{"formula": "monoclinic Cd3ZnSSe3", "sg": "Cm", "case": "+3% isotropic strain within the (001) plane", "xc": "DFT-PBEsol", "cell length a [Å]": 15.98, "cell parameter along the b axis [Å]": 4.275, "lattice constant c [Å]": 7.111, "mass per unit volume [g/cm³]": 5.281, "mean NN distance [Å]": 2.529, "minimum first-shell coordination distance d_min of Zn [Å]": 2.465}
{"formula": "monoclinic In3PAsSb", "sg": "Cm", "case": "uniaxial strain ∥ [100]: +3%", "xc": "DFT (r2SCAN)", "cell length a [Å]": 14.94, "cell parameter along the b axis [Å]": 4.358, "lattice constant c [Å]": 6.153, "mass per unit volume [g/cm³]": 5.265, "mean NN distance [Å]": 2.637, "minimum first-shell coordination distance d_min of P [Å]": 2.583}
{"formula": "rock-salt TiC", "sg": "Fm-3m", "case": "at 4 GPa", "measured": "TiC (Fm-3m) at ambient pressure: a = 4.32 Å; TiC (cubic, Fm-3m) at ambient pressure: density = 4.92 g/cm³ (theoretical)", "xc": "DFT (r2SCAN)", "cell length a [Å]": 4.312, "mass per unit volume [g/cm³]": 4.962, "mean NN distance [Å]": 2.156, "minimum first-shell coordination distance d_min of C [Å]": 2.156, "longest center-to-vertex distance in the C coordination polyhedron [Å]": 2.156, "volume change [%]": -1.478}
{"formula": "cubic Na3SbO3", "sg": "I-43m", "case": "under 3 GPa pressure", "xc": "DFT-PBEsol", "cell length a [Å]": 9.289, "mass per unit volume [g/cm³]": 3.957, "mean NN distance [Å]": 2.122, "minimum first-shell coordination distance d_min of Sb [Å]": 1.954, "longest center-to-vertex distance in the Sb coordination polyhedron [Å]": 1.954, "volume change [%]": -5.831}
{"formula": "V2Al", "sg": "P42/mnm", "xc": "DFT-PBE", "cell length a [Å]": 9.387, "lattice constant c [Å]": 4.754, "mass per unit volume [g/cm³]": 5.108, "mean NN distance [Å]": 2.477}
{"formula": "EuRh3Ge7", "sg": "R-3c", "measured": "a = 7.892, c = 20.718 Å (single crystal, single-crystal X-ray diffraction)", "xc": "PBE+U", "cell length a [Å]": 7.986, "lattice constant c [Å]": 21.01}
{"formula": "hexagonal Mn-Ru-Pd compound Mn6RuPd", "sg": "P-6m2", "xc": "DFT-PBEsol", "cell length a [Å]": 5.115, "lattice constant c [Å]": 3.984, "mass per unit volume [g/cm³]": 9.882, "mean NN distance [Å]": 2.408, "minimum first-shell coordination distance d_min of Ru [Å]": 2.547, "longest center-to-vertex distance in the Ru coordination polyhedron [Å]": 2.560}
{"formula": "1T-SnSSe", "xc": "PBE+D3(BJ)", "cell length a [Å]": 3.754, "lattice constant c [Å]": 5.910, "mass per unit volume [g/cm³]": 5.290, "mean NN distance [Å]": 2.643, "minimum first-shell coordination distance d_min of Sn [Å]": 2.615, "longest center-to-vertex distance in the Sn coordination polyhedron [Å]": 2.700}